[DFT-HSE06] Sr3MoO6 (P-1): calculated band gap = 3.38 eV
[DFT-HSE06] elpasolite Cs2NaLuF6: calculated band gap = 9.16 eV
[DFT-HSE06] NaLi5B2N4 (P-1): calculated band gap = 4.22 eV
[HSEsol] RbCdSb (P6_3/mmc): calculated band gap = 0.66 eV
[DFT-HSE06] CdGaAlTe4 (I-4): calculated band gap = 1.99 eV
[DFT-HSE06] CsSn2Cl5 (I4/mcm): calculated band gap = 3.83 eV
[r2SCANh] BeAl2S4 (Pnma): calculated band gap = 3.61 eV
[DFT-r2SCAN] Tl2MgPdF6 (I4/mmm): calculated band gap = 1.66 eV
[r2SCAN+rVV10] mullite-type Bi2Fe4O9: calculated band gap = 1.60 eV; vs expt.: band gap = 2.1 eV (approximate value)
[DFT-HSE06] Ba2LaIrO6 (C2/m): calculated band gap = 1.30 eV
[DFT-PBE] Sc3GeO (Pm-3m): calculated band gap = 0.00 eV
[DFT-HSE06] Na2HgS2 (I4/mmm): calculated band gap = 2.60 eV
[DFT-r2SCAN] SbB3S6 (Cc): calculated band gap = 2.55 eV
[DFT-r2SCAN] VMnH4 (P4/mmm): calculated band gap = 0.00 eV
[DFT-HSE06] KNaBi2O4 (C2): calculated band gap = 2.52 eV
[DFT-HSE06] RbK2ScF6 (P2_1/c): calculated band gap = 8.71 eV
[DFT-r2SCAN] NaRuF6 (F-43m): calculated band gap = 2.00 eV
[DFT-r2SCAN] Mn3Os3Si2P (P-62m): calculated band gap = 0.00 eV
[r2SCAN+rVV10] TaSbI2F6 (P-1), non-spin-polarized: calculated band gap = 2.42 eV
[HSEsol] CsAuI3 (C2/m): calculated band gap = 1.29 eV; vs expt.: CsAuI3 (I4/mmm): band gap = 1.31 eV
[DFT-PBE] Li2UN2 (I4_1/amd): calculated band gap = 0.00 eV
[HSEsol] Cs2Zn3SnP4 (Cm): calculated band gap = 0.73 eV
[DFT-HSE06] K3ZrBBr10 (R3m): calculated band gap = 3.86 eV
[DFT-HSE06] Ca2CdP2 (Cmc2_1): calculated band gap = 1.98 eV; vs expt.: optical gap = 1.98 eV (at an unstated temperature, by optical measurements)
[DFT-HSE06] HBO2 (R3): calculated band gap = 8.76 eV
[r2SCANh] melilite-type Sr2ZnGe2OS6: calculated band gap = 3.60 eV; vs expt.: band gap = 3.3 eV (tetragonal)
[GW (G₀W₀@r2SCAN)] BaBi2O6 (P-31m), start: r²SCAN: calculated band gap = 3.18 eV; vs expt.: optical gap = 1.93 eV (diffuse reflectance)
[DFT-PBE] LiScI4 (C2): calculated band gap = 3.02 eV
[r2SCAN0] K3AlF6 (I4/m): calculated band gap = 10.20 eV
[DFT-r2SCAN] Ba2C2O (C2/m): calculated band gap = 2.61 eV
[r2SCAN+U+rVV10] Fe2VO4 (Imma): calculated band gap = 0.74 eV
[G0W0 with spin-orbit coupling] Ba2MgPoO6 (Fm-3m): calculated band gap = 2.57 eV